Calculated properties

Compound, Symmetry, Case, measured, Functional, Remark, Result
sodium silver chloride (Na2AgCl3), "P-3m1, #164", -, -, HSE06 hybrid DFT, -, calculated Eg 3.63 eV
lithium strontium phosphide (Li4SrP2), "R-3m, #166", -, -, LAK, -, V/N 17.9 Å³/atom
lead titanium technetium oxide (Pb2TiTcO6), "Pc, #7", -, -, r2SCAN+U, -, total magnetic moment per atom 0.00 μB per atom
terbium osmium boride (TbOsB2), "Pnma, #62", -, -, DFT (PBE), -, shear modulus of elasticity 126.4 GPa; Young's modulus (Y) 315 GPa
Li2BaSiS4, I-42m, -, -, r2SCAN+rVV10, -, total magnetic moment per atom 0.00 μB per atom
aluminum chromium vanadium sulfide (AlCrVS4), "Imma, #74", -, -, r2SCAN meta-GGA, -, "calculated smallest direct band-gap energy Eg,dir 0.14 eV"
Be2GeLi2O5, "Pna2_1, #33", -, -, r2SCANh, -, formation energy -2.45 eV/atom
NaMnO2, I41/amd, -, NaMnO2 (C2/m): volume = 10.70 Å³/atom (diffraction), r2SCAN+U, -, V/N 10.6 Å³/atom
MnNaO3Sb, "P-1, #2", -, -, r2SCAN+U, -, formation energy -1.73 eV/atom
copper iron sulfide (Cu4FeS5), "Cmc2_1, #36", -, -, DFT (PBE), -, site magnetic moment (max.) 2.71 Bohr magnetons; μ_0M_s 0.00 T; magnitude of the spin polarisation P at the Fermi energy 0.0 %; FM stabilisation energy against the most favourable competing order -141 meV per magnetic atom
lanthanum cobalt chromium oxide (La2CoCrO6), "P2_1/c, #14", -, -, HSE06 hybrid DFT, -, formation energy -2.75 eV/atom
Hf2W3Re intermetallic, "P6_3/mmc, #194", -, -, r2SCAN meta-GGA, -, V/N 17.9 Å³/atom
MgCN2, R-3m, no spin, -, r2SCAN+rVV10, -, ρ 2.48 g/cc; cohesive energy 5.57 eV/atom
Br2PoSr2, "P-3m1, #164", -, -, HSE06 hybrid DFT, -, calculated Eg 3.29 eV
K4HgP2, R-3m, -, -, HSE06 hybrid DFT, -, total magnetic moment per atom 0.00 μB per atom
Ti4Fe3 intermetallic, "P6/mmm, #191", -, -, DFT (PBE), -, site magnetic moment (max.) 1.44 Bohr magnetons; μ_0M_s 0.00 T; magnitude of the spin polarisation P at the Fermi energy 0.0 %; FM stabilisation energy against the most favourable competing order -2 meV per magnetic atom
Ba2Pd12In5 intermetallic, "R-3m, #166", -, -, r2SCAN meta-GGA, -, V/N 19.4 Å³/atom
epsilon-FeHO2, "Pmn2_1, #31", -, "FeHO2 (goethite, Pnma): ordered moment = 3.8 μB (for Fe), saturation magnetisation = 0.0025 T (weak moment from uncompensated spins at vacancies)", r2SCAN+U, -, site magnetic moment (max.) 3.92 Bohr magnetons; μ_0M_s 0.00 T; FM stabilisation energy against the most favourable competing order -192.5 meV per magnetic atom
ClCo2F5, "C2, #5", -, -, r2SCAN+U, -, formation energy -1.83 eV/atom
PtTh2Cl2, P-3m1, -, -, r2SCAN+rVV10, -, formation energy -1.77 eV/atom
Na2Se3Si, "P-1, #2", -, -, r2SCAN meta-GGA, -, V/N 30.4 Å³/atom
cesium barium chromium telluride (CsBa2CrTe5), "Amm2, #38", -, -, r2SCAN+rVV10, the magnetic order is undecided, total magnetic moment per atom 0.32 μB per atom
thallium bismuth manganese chloride (Tl3Bi2Mn2Cl13), "Cm, #8", -, -, r2SCAN meta-GGA, -, site magnetic moment (max.) 4.37 Bohr magnetons; μ_0M_s 0.00 T; FM stabilisation energy against the most favourable competing order -5 meV per magnetic atom
Sr4AgPSe2, Cmcm, no spin, -, r2SCAN meta-GGA, -, V/N 31.3 Å³/atom
yttrium manganese oxide (Y2Mn6O9), "P-31m, #162", -, -, r2SCAN+U, -, ρ 5.13 g/cc; formation energy ΔEcp relative to the most competing phases 90 meV/atom
K6BiH2I, Fm-3m, -, -, r2SCAN+rVV10, -, formation energy -0.67 eV/atom
ordered Cs0.5Na0.5MnAs, "P4/nmm, #129", -, -, r2SCAN+rVV10, -, site magnetic moment (max.) 3.98 Bohr magnetons; μ_0M_s 0.00 T; magnitude of the spin polarisation P at the Fermi energy 0.0 %; FM stabilisation energy against the most favourable competing order -356 meV per magnetic atom
VCrBeB2, P42/mnm, -, -, r2SCAN meta-GGA, -, total magnetic moment per atom 0.47 μB per atom
CuF2O2Sr2, "I4/mmm, #139", -, -, r2SCAN meta-GGA, -, shear modulus of elasticity 52.3 GPa; Young's modulus (Y) 134 GPa
potassium niobium sulfide (KNbS2), "P6_3/mmc, #194", -, -, DFT (PBE), -, "calculated smallest direct band-gap energy Eg,dir 1.28 eV"
La2Pt2Bi, P4/mbm, -, -, DFT (PBE), -, total magnetic moment per atom 0.00 μB per atom
scandium osmium chloride (Sc2OsCl2), "P-3m1, #164", -, -, r2SCAN meta-GGA, -, V/N 20.6 Å³/atom